First-principles data

Within HISS, the (001) facet of Ca$_2$CdO$_3$ [Immm] (thickness t = 5.0 Å) is found to have a computed band gap of 2.3 eV. The (10-10) facet of Sc$_4$AgZn$_2$Al [R-3m] (thickness t = 6.8 Å) was studied in DFT-LDA, where its work function equals 3.6 eV. Within DFT (r2SCAN), the (001) facet of Mg$_3$MoN$_3$ [Cmcm] (thickness t = 8.9 Å) is found to have a surface energy of 1.0 J/m2. Within mBEEF, chromium antimony triselenide (CrSbSe$_3$) [Pnma] is found to have a computed widest gap near the Fermi level of 0.978 eV and a computed gap between filled and empty levels of 0.978 eV. When it is measured, the band gap is 0.7 eV (polycrystal, resistivity against temperature). Cd5SSeTe3 [Cm] was studied in DFT (r2SCAN), where its volume equals 32 Å³/atom. The (100) facet of NiSn$_4$ [P4/nbm] (thickness t = 9.4 Å) was studied in DFT (r2SCAN), where its computed band gap equals 0.0 eV. The (0001) facet of MnPt$_3$ [P6$_3$/mmc] (thickness t = 9.0 Å) was studied in TM, where its density of states within about 0.2 eV of the Fermi level equals 1.052 states/eV per atom, its spin polarisation near the Fermi level equals 5.35 % and its largest spin moment on one atom equals 3.948 μB. ZrMoSi [Pnma] was studied in OFR2, where its density of states within about 0.4 eV of the Fermi level equals 0.470 states/eV per atom. The (110) facet of Ba$_2$Zn [I4/mmm] (thickness t = 8.6 Å) was studied in r2SCAN+SOC, where its density of states within about 0.2 eV of the Fermi level equals 1.038 states/eV per atom. Sb substituting for Te in a sheet of TaWS3Te (1 in 6) was studied in DFT (PBEsol), where its density of states within about 0.4 eV of the Fermi level equals 0.486 states/eV per atom. Within DFT (PBEsol), the (010) facet of MoPAs [Cmc2$_1$] (thickness t = 17.2 Å) is found to have a work function of 4.8 eV. Within DFT (PBEsol), the Ca$_{Cr}$ defect in TiCr$_2$ [Fd-3m] (site fraction 1/16) is found to have a substitution energy of 5.2 eV. ordered In$_{0.8}$Al$_{0.2}$P$_{0.6}$Sb$_{0.4}$ [I-4m2] was studied in hybrid DFT (HSE06), where its lattice constant a equals 4.300 Å and its lattice constant c equals 30.39 Å. K$_2$PdF$_3$Cl [Amm2] was studied in DFT (r2SCAN) (remark: doubtful), where its computed widest gap near the Fermi level equals 2.270 eV. In$_2$ScAgPd$_2$ [I4mm] was studied in OFR2 (remark: doubtful: it includes the strain energy of another functional's geometry), where its energy of mixing from In2ScPd3 and In2ScAg3 in the P4/mmm structure equals -6.352 meV/atom. A 2D slab of WSSe [Pmma] (1L) was studied in DFT (PBEsol), where its computed smallest direct gap equals 1.644 eV. In experiments on WSSe (alloy, P63/mmc), the optical gap is 1.77 eV (1 layer, micro-photoluminescence peak). Within DFT (PBEsol), the (001) facet of Y$_6$AuAg$_5$ [P2/m] (thickness t = 15.2 Å) is found to have a surface energy of 1.1 J/m2. The P$_{N}$ defect (site 1 of 2) in BaCuN [P-1] (site fraction 1/12) was studied in mBEEF, where its computed gap between filled and empty levels equals 0.153 eV. Within optB88-vdW, the I$_{S}$ defect (site 1 of 5) in Hf$_3$Ta$_2$S$_5$Se$_5$ [P3m1] (site fraction 1/15) (remark: doubtful: it includes the strain energy of another functional's geometry) is found to have a substitution energy of 0.6 eV. The (010) facet of AgOF [C2/m] (thickness t = 7.2 Å) was studied in DFT-LDA (remark: doubtful: it includes the strain energy of another functional's geometry), where its surface energy equals 0.3 J/m2. Within hybrid DFT (HSE06), the Sn$_{Ti}$ defect in β-aluminum titanate [Cmcm] (site fraction 1/6) is found to have a computed widest gap near the Fermi level of 4.945 eV and a computed gap between filled and empty levels of 4.945 eV. Within DFT (PBEsol), a (010) film of Cr2B (about 7 Å thick, with Mn for the outermost Cr) (remark: doubtful) is found to have a net magnetic moment of 0.1 μB/atom. Within DFT-LDA, the (010) facet of iridium pernitride (IrN$_2$) [P2$_1$/c] (thickness t = 7.3 Å) (remark: doubtful: it includes the strain energy of another functional's geometry) is found to have a surface energy of 3.0 J/m2. Within DFT (PBEsol), Ti substituting for Nb (14-fold site) in Nb6CP2 [C2/m] (1 in 18) is found to have a substitution energy of -0.4 eV. The (010) facet of GaAlBAs$_3$ [Cm] (thickness t = 9.4 Å) was studied in sX-LDA, where its ionization energy equals 5.6 eV. Within DFT (PBEsol), the neutral V$_{Pt}$ defect in PtPdSi$_2$ [P2$_1$/m] (cell size N$_{atoms}$ = 32) is found to have a density of states within about 0.4 eV of the Fermi level of 0.264 states/eV per atom. Cl substituting for S (site 1 of 4) in CsCr5S8 [C2/m] (1 in 16) was studied in DFT (r2SCAN) (remark: not the ground state), where its net spin moment of the cell equals 31 μB and its largest spin moment on one atom equals 3.085 μB. Within PBEsol+D3(BJ), Ca$_2$AgAu$_3$Ge$_2$S$_4$Se$_4$ [P2] is found to have a hole mass (harmonic mean over directions) of 0.649 m_e. Within DFT (PBEsol), the neutral V$_{Hf}$ defect (site 1 of 2) in Hf$_3$Ta$_2$NbC$_6$ [P-3m1] (cell size N$_{atoms}$ = 36) is found to have a density of states within about 0.4 eV of the Fermi level of 0.249 states/eV per atom. The (100) facet of Pt$_3$Ni$_7$ [C2/m] (thickness t = 12.8 Å) was studied in DFT (r2SCAN), where its mean distance to the nearest neighbour equals 2.518 Å, its distance between the film's outermost nuclei equals 11.47 Å and its shortest distance between two atoms equals 2.467 Å. Within DFT (r2SCAN), Te substituting for Cd in chalcopyrite CdSnAs2 [I-42d] (1 in 8) is found to have a substitution energy of 2.2 eV. The (010) facet of MgHg$_2$Te$_3$ [Imm2] (thickness t = 6.9 Å) was studied in PBEsol+D3(BJ), where its ionization energy equals 5.4 eV.